| compound | symmetry | method | remark | formation energy [eV/atom] | expt. |
|---|---|---|---|---|---|
| β-Si3N4 | P63/m | DFT-PBEsol | doubtful: it includes the strain energy of another functional's geometry | -1.26 | formation enthalpy -828 kJ/mol (powder, 298.15 K, fluorine combustion calorimetry) |
| CuAg$_3$O$_2$ | R$\bar{3}$m | optB88-vdW | - | -0.29 | - |
| Hf2Ti2CN3 | R-3m | optB88-vdW | doubtful: it includes the strain energy of another functional's geometry | -1.81 | - |
| TlInTe$_5$ | I$\bar{4}$ | MACE-MPA-0 (machine-learned potential) | - | -0.15 | - |
| SnGe$_2$N$_4$ | P2$_1$/m | SevenNet-l3i5 (machine-learned potential) | - | 0.05 | - |
| Pb$_3$ZrSn$_2$O$_9$ | Amm2 | DFT (r2SCAN) | - | -2.00 | - |
| HfMoFe$_4$ | P6$_3$mc | DFT-PBEsol | doubtful | -0.17 | - |
| SiGeN2O | P21 | DFT-PBE | - | -1.01 | - |
| lead selenide | Cmcm | PET-OMAD-S (machine-learned potential) | doubtful: it includes the strain energy of another functional's geometry | -0.48 | PbSe (cubic, Fm-3m): formation enthalpy -100 kJ/mol (298 K) |
| Ga$_8$P$_5$N$_3$ | I4/mmm | DFT (LDA) | doubtful: it includes the strain energy of another functional's geometry | 0.14 | - |
| Sn3SeTe2 | C2/m | MACE-MPA-0 (machine-learned potential) | - | -0.34 | - |
| In3GaSb4 | P-43m | rev-vdW-DF2 | - | -0.07 | - |